Simulation summary

crystal  symmetry  system  method  formation energy [eV/atom]  observed
tetragonal CuBS2  I-42d, #122  -  HSE06+D3  -0.5  -
monoclinic Mg2ReN3  C2/m, #12  -  r²SCAN  -0.7  -
hexagonal La5Sn3Se  P63/mcm, #193  -  LDA  -1.1  -
CaY15NiIn15O48  P1  -  HSE  -2.6  -
MnGe2O6  P42/mnm  -  r²SCAN  -1.9  -
monoclinic ScTi4N4  C2/m, #12  -  GGA-PBEsol  -1.8  -
rhombohedral MnFe2Sb2(PO4)6  R-3, #148  -  r2SCAN+U  -2.2  -
tetragonal HfTiO4  I-4m2, #119  -  r²SCAN  -3.5  HfTiO4 (orthorhombic alpha-PbO2 type, disordered, Pbcn): formation enthalpy -2034 kJ/mol (powder, 298 K, oxide-melt solution calorimetry with tabulated oxide enthalpies)
orthorhombic Sc6HfZr2  Amm2, #38  -  GGA-PBEsol  0.0  -
rhombohedral CuAsF6  R-3, #148  no spin  r²SCAN  -2.0  -
rhombohedral InS  R3m, #160  -  r2SCAN+rVV10  -0.7  InS (Pnnm): formation enthalpy -33 kcal/mol (298 K)
hexagonal SrCuSb  P63/mmc, #194  -  r²SCAN  -0.8  -
ilmenite NiTiO3  R-3, #148  -  r2SCAN+U  -2.5  formation enthalpy -1202.4 kJ/mol (298 K)
La2Mg36O39  P-4m2  -  r2SCAN+U  -3.1  -
rhombohedral CuAl2Cr3S8  R3m, #160  -  r²SCAN  -1.1  -
Sr2TaN3  Cmcm  -  r²SCAN  -1.3  -